{"formula": "orthorhombic MnNb₂Ge", "sg": "Ama2", "xc": "HSE06", "remark": "doubtful: a missing or small moment may come from starting with too little spin, or none", "volume [Å³/atom]": 14.8}
{"formula": "Na2TaNbSe3Te", "sg": "Cm", "xc": "PBEsol", "volume [Å³/atom]": 21.0}
{"formula": "tetragonal Rb₂KTcO₄", "sg": "I4̄", "xc": "SevenNet-l3i5 (machine-learned potential)", "volume [Å³/atom]": 21.4}
{"formula": "Co3Ag2PdSb6", "sg": "R-3", "xc": "GAM", "volume [Å³/atom]": 20.4}
{"formula": "HfZr2SiC4", "sg": "P3m1", "xc": "PBEsol", "volume [Å³/atom]": 14.6}
{"formula": "KInO2", "sg": "P63/mmc", "xc": "MACE-MPA-0+D3(BJ) (machine-learned potential)", "volume [Å³/atom]": 14.7}
{"formula": "monoclinic Y₂ZnSn", "sg": "P2₁/m", "xc": "PET-OMat-S (machine-learned potential)", "volume [Å³/atom]": 26.0}
{"formula": "rhombohedral Fe₃Pt", "sg": "R3̄m", "expt.": "Fe3Pt (Pm-3m): volume = 12.97 Å³/atom (diffraction)", "xc": "PBEsol", "volume [Å³/atom]": 12.6}
{"formula": "monoclinic Bi₆Se₄S₂Te₃", "sg": "Cm", "xc": "r2SCAN+D3(BJ)", "volume [Å³/atom]": 30.2}
{"formula": "trigonal HgInTeI", "sg": "P3m1", "xc": "HSE06+D3(BJ)", "volume [Å³/atom]": 34.7}
{"formula": "orthorhombic CaPb₃O₂Po₂", "sg": "Imma", "xc": "PET-MAD-S 1.6 (machine-learned potential)", "volume [Å³/atom]": 27.4}
{"formula": "LaPtPdIn", "sg": "P63mc", "xc": "r2SCAN", "volume [Å³/atom]": 22.0}
{"formula": "tetragonal ScPd₄Au₃", "sg": "I4/mmm", "xc": "PBEsol", "volume [Å³/atom]": 15.8}
{"formula": "KYO2", "sg": "P63/mmc", "xc": "r2SCAN+D3(BJ)", "volume [Å³/atom]": 15.8}
{"formula": "tetragonal Fe₄Al₃", "sg": "I4/mmm", "xc": "PBEsol", "volume [Å³/atom]": 12.1}
{"formula": "monoclinic Zr₆C₅O", "sg": "C2/m", "xc": "r2SCAN", "volume [Å³/atom]": 12.9}
{"formula": "Au3InSb2", "sg": "I4/mmm", "xc": "PET-MAD-S 1.6 (machine-learned potential)", "volume [Å³/atom]": 23.3}
{"formula": "Rh6SnPb", "sg": "Cmmm", "xc": "HSE06", "volume [Å³/atom]": 15.2}
{"formula": "monoclinic Sc₂Cu₄Ni₂Ge", "sg": "C2/m", "xc": "PBEsol", "volume [Å³/atom]": 13.7}
{"formula": "orthorhombic Y₂Ni₃", "sg": "Cmce", "xc": "r2SCAN+rVV10", "volume [Å³/atom]": 17.1}
{"formula": "tetragonal NiZrGeAs", "sg": "P4/nmm", "xc": "PBEsol", "volume [Å³/atom]": 15.7}
{"formula": "La2AlSi", "sg": "Amm2", "xc": "r2SCAN", "volume [Å³/atom]": 27.7}
{"formula": "Sc5CN4", "sg": "I4/m", "xc": "PBEsol", "volume [Å³/atom]": 11.4}
{"formula": "ZrPt4Pd", "sg": "Cmcm", "xc": "r2SCAN", "volume [Å³/atom]": 15.9}